Calculated properties

According to optB88-vdW, hexagonal close-packed rhenium has a volume per atom of 15.0 Å³ per atom. Measurements on it find a volume of 14.71 Å³/atom (diffraction).
At the rev-vdW-DF2 level, triclinic tungsten(VI) oxytetrafluoride (P-1) shows a lattice constant a of 5.119 Å, a b-axis lattice constant of 8.693 Å, a c lattice constant of 8.722 Å, a unit cell angle ∠(b, c) of 112.39 deg, an interaxial angle β of 93.45 deg and a unit-cell parameter γ of 93.61 deg.
At the revTPSS level, YAG (yttrium aluminium garnet) (Ia-3d) shows a lattice constant a of 12.044 Å. Measurements on it find a = 12.006 Å (296 K, diffraction).
According to HSE06+D3, orthorhombic CsCdAuS2 (Cmme) has a calculated band gap of 3.00 eV. As measured, CsCdAuS2 (orthorhombic) has a band gap of 3.06 eV.
At the r2SCAN+rVV10 level, chalcopyrite cadmium silicon diphosphide (remark: the highest of several in any direction) shows a longitudinal optical phonon frequency at the Γ point of 508 cm⁻¹.
At the HSE06+D3 level, tetragonal cerium tetraboride (P4/mbm) shows a spin moment per Ce atom of 0.88 Bohr magnetons.
According to revPBE+D3, monoclinic CeMoO4Cl (Pc) has a spin moment per Ce atom of 0.81 Bohr magnetons and a spin moment per Mo atom of 0.07 Bohr magnetons.
At the HSEsol level, triclinic AgBiP2S6 (P-1) shows a calculated band gap of 1.92 eV. As measured, it has a band gap of 1.7 eV (powder, 295 K, diffuse reflectance).